Simulation summary

Compound & Space group & System & experiment & Method & Remark & Result \\
\hline
zirconium platinum selenide (ZrPt$_3$Se$_8$) & C2/m & -1.5% strain applied along the [001] axis & - & PBE+D3(BJ) & - & lattice parameter a 22.37 Å; unit-cell edge length b 3.765 Å; unit-cell parameter c 6.273 Å; ρ 8.502 g/cm3; ⟨d$_{NN}$⟩ 2.546 Å; minimum distance from Pt to its nearest neighbors 2.487 Å \\
Sr2WO5 & Pnma & +2% biaxial strain in the (001) plane & - & PBE & - & lattice parameter a 7.477 Å; unit-cell edge length b 5.712 Å; unit-cell parameter c 10.86 Å; ρ 6.287 g/cm3; ⟨d$_{NN}$⟩ 2.062 Å; minimum distance from O to its nearest neighbors 1.847 Å \\
TiO$_2$(B) & C2/m & biaxially strained by +1.6% in the (001) plane & TiO2 (C2/m): a = 12.179, b = 3.741, c = 6.525 Å (powder, diffraction, on the paper's own axes); unstrained TiO2 (TiO2(B), monoclinic, C2/m): density 3.73 g/cm³ & PBEsol & - & lattice parameter a 12.36 Å; unit-cell edge length b 3.793 Å; unit-cell parameter c 6.470 Å; ρ 3.663 g/cm3; ⟨d$_{NN}$⟩ 1.862 Å; minimum distance from Ti to its nearest neighbors 1.765 Å \\
Zr$_2$NiZnAl$_2$ intermetallic & C2/m & biaxially strained by -3% in the (001) plane & - & PBEsol & - & lattice parameter a 9.600 Å; unit-cell edge length b 3.694 Å; unit-cell parameter c 5.388 Å; ρ 6.268 g/cm3; ⟨d$_{NN}$⟩ 2.517 Å; minimum distance from Zr to its nearest neighbors 2.734 Å \\
HoFe4Ge2 & P42/mnm & - & a = 7.255, c = 3.852 Å (ZrFe4Si2 type) & PBE & - & lattice parameter a 7.203 Å; unit-cell parameter c 3.804 Å \\
ordered Mg$_{0.2}$Zn$_{0.8}$O & I$\bar{4}$ & biaxially strained by -2% in the (001) plane & - & PBEsol & - & lattice parameter a 7.063 Å; unit-cell parameter c 4.695 Å; ρ 5.187 g/cm3; ⟨d$_{NN}$⟩ 1.964 Å; minimum distance from Zn to its nearest neighbors 1.966 Å; maximum first-shell Zn–neighbour separation r$_{max}$ 1.972 Å \\
8H-SiC & P6$_3$mc & - & a = 3.079, c = 20.147 Å (8H); SiC (phase not stated): density 3160 kg/m³ (293 K, high purity) & PBEsol & - & lattice parameter a 3.081 Å; unit-cell parameter c 20.15 Å; ρ 3.216 g/cm3; ⟨d$_{NN}$⟩ 1.887 Å; minimum distance from Si to its nearest neighbors 1.886 Å; maximum first-shell Si–neighbour separation r$_{max}$ 1.894 Å \\
magnesium lanthanum oxide (MgLa$_2$O$_4$) & I4/mmm & +1.6% strain applied along the [110] axis & - & PBE & - & lattice parameter a 3.951 Å; unit-cell parameter c 12.52 Å; ρ 6.221 g/cm3; ⟨d$_{NN}$⟩ 2.145 Å; minimum distance from La to its nearest neighbors 2.309 Å; maximum first-shell La–neighbour separation r$_{max}$ 2.868 Å \\
Pb$_4$GeSeTe$_4$ & R3m & biaxially strained by -1.6% in the (0001) plane & - & PBEsol & - & lattice parameter a 4.348 Å; unit-cell parameter c 55.61 Å; ρ 8.155 g/cm3; ⟨d$_{NN}$⟩ 3.058 Å; minimum distance from Se to its nearest neighbors 2.926 Å; maximum first-shell Se–neighbour separation r$_{max}$ 2.992 Å \\
lanthanum yttrium aluminum oxide (LaYAl$_2$O$_6$) & I$\bar{4}$2m & biaxially strained by -1.5% in the (001) plane & - & PBE & - & lattice parameter a 5.238 Å; unit-cell parameter c 7.690 Å; ρ 5.948 g/cm3; ⟨d$_{NN}$⟩ 2.004 Å; minimum distance from Y to its nearest neighbors 2.348 Å; maximum first-shell Y–neighbour separation r$_{max}$ 2.348 Å \\
dysprosium cobalt zinc germanide (Dy$_2$Co$_3$Zn$_3$Ge$_3$) & P$\bar{6}$2m & - & - & PBE & - & lattice parameter a 7.123 Å; unit-cell parameter c 4.065 Å \\
HgZn4Se4Te & Imm2 & - & - & PBE & - & lattice parameter a 4.189 Å; unit-cell edge length b 4.189 Å; unit-cell parameter c 29.74 Å; ρ 5.763 g/cm3; ⟨d$_{NN}$⟩ 2.538 Å; minimum distance from Te to its nearest neighbors 2.639 Å \\
LiC12 & - & sheet & - & PBEsol & - & lattice parameter a 4.284 Å; ⟨d$_{NN}$⟩ 1.499 Å; z$_{max}$ − z$_{min}$ of the atomic positions 3.737 Å \\
hafnium vanadium oxide (HfV$_2$O$_6$) & C222 & without spin polarization & - & PBE & - & lattice parameter a 5.601 Å; unit-cell edge length b 10.34 Å; unit-cell parameter c 6.398 Å; ρ 3.374 g/cm3; ⟨d$_{NN}$⟩ 1.796 Å \\
MgSiO$_3$ & R3c & -1.5% strain applied along the [0001] axis & unstrained MgSiO3 (enstatite (orthorhombic), Pbca): density 3.18 g/cm³ (293 K) & PBE & - & lattice parameter a 4.890 Å; unit-cell parameter c 12.38 Å; ρ 3.901 g/cm3; ⟨d$_{NN}$⟩ 1.820 Å; minimum distance from Mg to its nearest neighbors 2.014 Å; maximum first-shell Mg–neighbour separation r$_{max}$ 2.149 Å \\
indium niobium oxide (InNbO$_4$) & Cmmm & under 15 GPa & - & PBEsol & - & lattice parameter a 6.618 Å; unit-cell edge length b 6.733 Å; unit-cell parameter c 3.096 Å; ρ 6.541 g/cm3; ⟨d$_{NN}$⟩ 1.967 Å; average nearest-neighbor distance at the 6-coordinate In site 2.096 Å \\
BeVMn & Ama2 & +0.5% biaxial strain in the (001) plane & - & PBEsol & - & lattice parameter a 7.311 Å; unit-cell edge length b 7.720 Å; unit-cell parameter c 4.456 Å; ρ 6.068 g/cm3; ⟨d$_{NN}$⟩ 2.316 Å; minimum distance from Mn to its nearest neighbors 2.204 Å \\
GaB$_3$N$_2$P$_2$ & Cm & - & - & PBE+D3(BJ) & - & lattice parameter a 15.62 Å; unit-cell edge length b 2.514 Å; unit-cell parameter c 5.131 Å; ρ 3.330 g/cm3; ⟨d$_{NN}$⟩ 1.634 Å; angle between the a and c axes of the conventional cell 108.1 ° \\
europium zinc silicide (EuZnSi) & Immm & biaxially strained by +0.8% in the (100) plane & - & PBEsol & - & lattice parameter a 4.162 Å; unit-cell edge length b 7.344 Å; unit-cell parameter c 8.167 Å; ρ 6.530 g/cm3; ⟨d$_{NN}$⟩ 2.654 Å; minimum distance from Eu to its nearest neighbors 3.162 Å \\
ordered Hf$_{0.2}$Zr$_{0.8}$O$_2$ & R$\bar{3}$m & under 10 GPa & - & r2SCAN & - & lattice parameter a 3.552 Å; unit-cell parameter c 43.50 Å; ρ 7.373 g/cm3; ⟨d$_{NN}$⟩ 2.172 Å; minimum distance from Zr to its nearest neighbors 2.176 Å; maximum first-shell Zr–neighbour separation r$_{max}$ 2.181 Å \\
tetragonal scheelite NaO$_4$I & - & under 6 GPa & NaO4I (H0_4, tetragonal, I41/a) at ambient pressure: density 4.174 g/cm³; NaO4I (tetragonal, I41/a) at ambient pressure: a = 5.331, c = 11.954 Å & PBE & - & lattice parameter a 5.198 Å; unit-cell parameter c 11.47 Å; ρ 4.585 g/cm3; ⟨d$_{NN}$⟩ 1.899 Å; minimum distance from I to its nearest neighbors 1.795 Å; maximum first-shell I–neighbour separation r$_{max}$ 1.795 Å \\
manganese zinc sulfide (MnZn$_4$S$_5$) & P3m1 & biaxially strained by -1.6% in the (11$\bar{2}$0) plane & - & PBE & - & lattice parameter a 3.839 Å; unit-cell parameter c 31.27 Å; ρ 3.909 g/cm3; ⟨d$_{NN}$⟩ 2.347 Å; minimum distance from Mn to its nearest neighbors 2.386 Å; maximum first-shell Mn–neighbour separation r$_{max}$ 2.393 Å \\
tantalum tungsten sulfide (TaWS$_4$) & - & 2D form, uniaxial strain ε$_{yy}$ = -0.75%, y in-plane and ⊥ shortest lattice vector & - & PBEsol & - & lattice parameter a 3.237 Å; unit-cell edge length b 5.571 Å; ⟨d$_{NN}$⟩ 2.411 Å; z$_{max}$ − z$_{min}$ of the atomic positions 3.127 Å; minimum distance from Ta to its nearest neighbors 2.435 Å; maximum first-shell Ta–neighbour separation r$_{max}$ 2.449 Å \\
V2OsB2 & P4/mnc & - & - & PBE & - & lattice parameter a 5.695 Å; unit-cell parameter c 6.321 Å \\
GaSbSeTe$_2$ & Imm2 & +1% strain applied along the [001] axis & - & PBEsol & - & lattice parameter a 4.107 Å; unit-cell edge length b 5.989 Å; unit-cell parameter c 21.64 Å; ρ 6.559 g/cm3; ⟨d$_{NN}$⟩ 2.891 Å; minimum distance from Ga to its nearest neighbors 2.803 Å \\
zirconium titanium vanadium nitride (ZrTiV$_2$N$_4$) & P2/m & biaxially strained by +2.4% in the (001) plane & - & r2SCAN & doubtful & lattice parameter a 5.304 Å; unit-cell edge length b 3.112 Å; unit-cell parameter c 5.190 Å; ρ 6.145 g/cm3; ⟨d$_{NN}$⟩ 2.127 Å; minimum distance from Zr to its nearest neighbors 2.213 Å \\
anti-NiAs-type NbN & - & +1% strain applied along the [0001] axis & unstrained NbN (hexagonal): density 8.43 g/cm³; unstrained NbN (δ', P63/mmc): a = 2.97, c = 5.55 Å & PBEsol & - & lattice parameter a 2.951 Å; unit-cell parameter c 5.561 Å; ρ 8.466 g/cm3; ⟨d$_{NN}$⟩ 2.199 Å; minimum distance from Nb to its nearest neighbors 2.199 Å; maximum first-shell Nb–neighbour separation r$_{max}$ 2.199 Å \\
titanium chromium nitride (Ti$_4$CrN$_5$) & I4/m & - & - & r2SCAN & - & lattice parameter a 6.680 Å; unit-cell parameter c 4.228 Å; ρ 5.519 g/cm3; ⟨d$_{NN}$⟩ 2.093 Å \\
Mg2InAl3O8 & Cm & - & - & PBEsol & - & lattice parameter a 16.77 Å; unit-cell edge length b 3.176 Å; unit-cell parameter c 5.536 Å; ρ 4.223 g/cm3; ⟨d$_{NN}$⟩ 1.909 Å; angle between the a and c axes of the conventional cell 96.66 ° \\
barium copper phosphide (BaCuP) & P6$_3$/mmc & - & a = 4.239 Å (X-ray diffraction) & LDA & - & lattice parameter a 4.090 Å; unit-cell parameter c 9.152 Å; ρ 5.809 g/cm3; ⟨d$_{NN}$⟩ 2.670 Å \\
barium calcium hafnium oxide (Ba$_2$CaHf$_3$O$_9$) & Amm2 & -1.2% strain applied along the [100] axis & - & PBE & - & lattice parameter a 4.113 Å; unit-cell edge length b 5.911 Å; unit-cell parameter c 17.81 Å; ρ 7.626 g/cm3; ⟨d$_{NN}$⟩ 2.194 Å; minimum distance from Ba to its nearest neighbors 2.866 Å \\
TiNbCuRuAl4 & P-4m2 & - & - & PBE & - & lattice parameter a 3.887 Å; unit-cell parameter c 16.13 Å; ρ 5.633 g/cm3; ⟨d$_{NN}$⟩ 2.730 Å; minimum distance from Nb to its nearest neighbors 2.740 Å; maximum first-shell Nb–neighbour separation r$_{max}$ 2.875 Å \\